DFT results

With PET-MAD-S 1.6 (machine-learned potential), we obtain for Al2B3N5 (space group I-4m2) a volume of 7.5 Å3/atom.
With DFT (PBEsol), we obtain for Rb2PbCd2Te4 (space group C2/m) (remark: without LO-TO splitting) a highest-frequency Γ mode without LO–TO splitting of 161 cm^-1.
With DFT (PBEsol), we obtain for Hf2Nb2N3 (space group Imm2) (on the lattice of Hf2W2N3) a resistivity ρ at 300 K of 33.5 micro-ohm cm.
With DFT (r2SCAN), we obtain for MgCd2Zn2S5 (space group Imm2) (-1% biaxial strain in the (001) plane) (remark: without LO-TO splitting) a highest-frequency Γ mode without LO–TO splitting of 397 cm^-1.
With HSE06+BSE, we obtain for LaYTa2O8 (space group P2) (+2.4% biaxial strain in the (001) plane) (remark: doubtful) an Eb^exc of the direct-exciton ground state of 1.009 eV and a 589 nm refractive index with excitonic contributions included of 2.168.
Calculations on KLaF4 (space group P4/mmm) (on the lattice of RbLaF4) with RS-DDH yield a calculated minimum direct energy gap of 11.39 eV.
With MS-PBEl, we obtain for L12 CrNi3 (+1% uniaxial strain along [001]) a magnetic moment per atom of 0.55 Bohr magnetons per atom.
Calculations on Ga7N2P4As (space group R3m) with MACE-MPA-0 (machine-learned potential) yield a formation energy from the elements of -0.26 eV/atom.
With DFT (PBEsol), we obtain for HfSn3O8 (space group C2/m) (remark: without LO-TO splitting) a highest-frequency Γ mode without LO–TO splitting of 750 cm^-1.
Calculations on La3AlO (space group Pm-3m) (+2.25% shear strain between [110] and [001]) with DFT (PBEsol) yield a near-Fermi-level density of states (DOS, window half-width ≈ 0.2 eV) of 0.627 states/eV per atom, a strain energy of 1.220 meV per atom and a shear stress of 0.755 GPa.
With hybrid DFT (HSE06), we obtain for Sc2CH2 (space group P-3m1) (+1% biaxial strain in the (0001) plane, other dimensions held) a calculated band gap of 0.00 eV.
Calculations on PbCdS2 (space group P3m1) (on the lattice of PbCdSe2) with hybrid DFT (HSE06) yield a calculated band gap of 1.84 eV.
With DFT (LDA), we obtain for Sr2Mg2SeS3 (space group Pmm2) a CBM effective mass of 0.46 m₀.
In the lab, unstrained PtMn (P4/mmm) shows a volume of 14.66 Å³/atom (diffraction). With r²SCAN+rVV10, we obtain for PtMn (space group P4/mmm) (+0.8% uniaxial strain along [001]) a volume of 14.6 Å3/atom.
With DFT (r2SCAN), we obtain for ScPdP (space group F-43m) a CBM effective mass of 0.98 m₀.
Calculations on NaLi2Ag3C6 (space group R32) with PET-OMat-S+D3(BJ) (machine-learned potential) yield a formation energy from the elements of 0.44 eV/atom.